Calculated properties

Q: What does r2SCAN0 give for BeCu2SnSeS3 [P1]?
A: The computed minimum direct band gap is 2.589 eV.

Task: estimate the HSE12s result for rhombohedral Nb2AuC [R3m, no. 160].
Answer: electronic density of states near the Fermi level (within about 0.2 eV) 0.561 states/eV per atom and mean Fermi velocity ⟨v_F⟩ 4.733 10⁵ m/s

Q: What does DFT-PBEsol give for monoclinic MgCd3SeTe2S [Pm, no. 6]?
A: The effective mass of electrons is 0.08 m0.

Q: What does DFT-r2SCAN give for orthorhombic Ti3NiN [Cmcm, no. 63] (fixed Zr3NiN cell)?
A: The lowest zone-center optical phonon frequency (negative if imaginary) is 81.21 cm^-1.

Task: estimate the rMS-RPBEl result for Mg5S3Se2 [I-4m2].
Answer: effective mass of electrons 0.26 m0

Task: estimate the AM05 result for trigonal RbFeO6Cl [P312, no. 149].
Answer: E_form -0.55 eV/atom

Task: estimate the PET-OMat-S (machine-learned potential) result for KNaBaSn [F-43m].
Answer: E_form -0.29 eV/atom

Task: estimate the SevenNet-0 (machine-learned potential) result for orthorhombic Hf3PbO8 [Immm, no. 71] ((001) biaxial strain, ε = -3%).
Answer: strain-induced change in total energy 35.80 meV atom⁻¹ and mean in-plane normal stress in the tension-positive convention -15.73 GPa

Task: estimate the HSE12s+SOC result for BaPdZn2 [R-3m] (+3.6% biaxial strain in the (0001) plane).
Answer: electronic density of states near the Fermi level (within about 0.2 eV) 0.489 states/eV per atom, mean Fermi velocity ⟨v_F⟩ 6.047 10⁵ m/s, strain-induced change in total energy 23.13 meV atom⁻¹ and mean in-plane normal stress in the tension-positive convention 3.998 GPa

Q: What does r2SCAN+rVV10 give for TaRu2Ag [I-4m2]?
A: The electronic density of states near the Fermi level (within about 0.2 eV) is 1.114 states/eV per atom and the mean Fermi velocity ⟨v_F⟩ is 2.451 10⁵ m/s.

Task: estimate the DFT-PBEsol result for Ti3HfC3N [Amm2] (on the lattice of Ti3NbC3N).
Answer: room-temperature resistivity 12.9 uOhm cm

Task: estimate the DFT-PBEsol result for monoclinic CaV2O6 [C2/m, no. 12].
Answer: atomic volume 14.6 Å³ per atom

Q: What does PET-MAD-S 1.6 (machine-learned potential) give for monoclinic KAlSe2 [C2, no. 5]?
A: The polycrystalline shear modulus in the Voigt-Reuss-Hill approximation is 5.68 GPa, the E_VRH is 15.17 GPa, the frequency of the highest optical mode at Γ in the computed cell is 453.8 cm^-1, the Poisson's ratio from the Hill-averaged bulk and shear moduli is 0.336, the longitudinal wave velocity of the polycrystalline aggregate is 2.916 km/s and the shear sound speed (polycrystalline) is 1.449 km/s.

Q: What does DFT-PBEsol give for tetragonal TiNbSi2As2 [P4mm, no. 99]?
A: The E_form is -0.71 eV/atom.

Q: What does DFT-PBEsol give for orthorhombic RhAl3 [Cmcm, no. 63]?
A: The atomic volume is 14.4 Å³ per atom.

Q: What does RPA@r2SCAN give for Ni2CuAl3 [P-3m1] (remark: doubtful: it includes the strain energy of another functional's geometry)?
A: The E_form is -0.49 eV/atom.

Task: estimate the DFT-r2SCAN result for orthorhombic W2MoSi [Ama2, no. 40].
Answer: electron-phonon coupling strength λ 0.435 and electronic mean free path at T = 300 K 7.555 nm

Q: What does HLE17 give for orthorhombic TiSnO4 [Cmmm, no. 65] (fixed HfSnO4 cell)?
A: The computed band-gap energy is 1.50 eV.

Q: What does rVV10 give for tetragonal PbCl4 [I-42m, no. 121] (P = 6 GPa) (remark: without LO-TO splitting)?
A: The top zone-centre optical mode is 342 cm^-1.

Q: What does vdW-DF-C09 give for TiCuZnAl [Pmmm]?
A: The lowest zone-center optical phonon frequency (negative if imaginary) is 138.9 cm^-1.

Task: estimate the vdW-DF3-opt2 result for BeZn3SeTe3 [Pmm2].
Answer: atomic volume 25.4 Å³ per atom

Task: estimate the DFT-r2SCAN result for tetragonal ZrVSi [P4/nmm, no. 129].
Answer: atomic volume 16.3 Å³ per atom
In experiments on it, the volume is 16.41 Å³/atom (diffraction).

Task: estimate the WC result for WCu [Pmmn] (remark: doubtful: it includes the strain energy of another functional's geometry).
Answer: E_form 0.32 eV/atom

Task: estimate the DFT-PBEsol result for trigonal Cs3F2I [P-3m1, no. 164].
Answer: E_form -2.29 eV/atom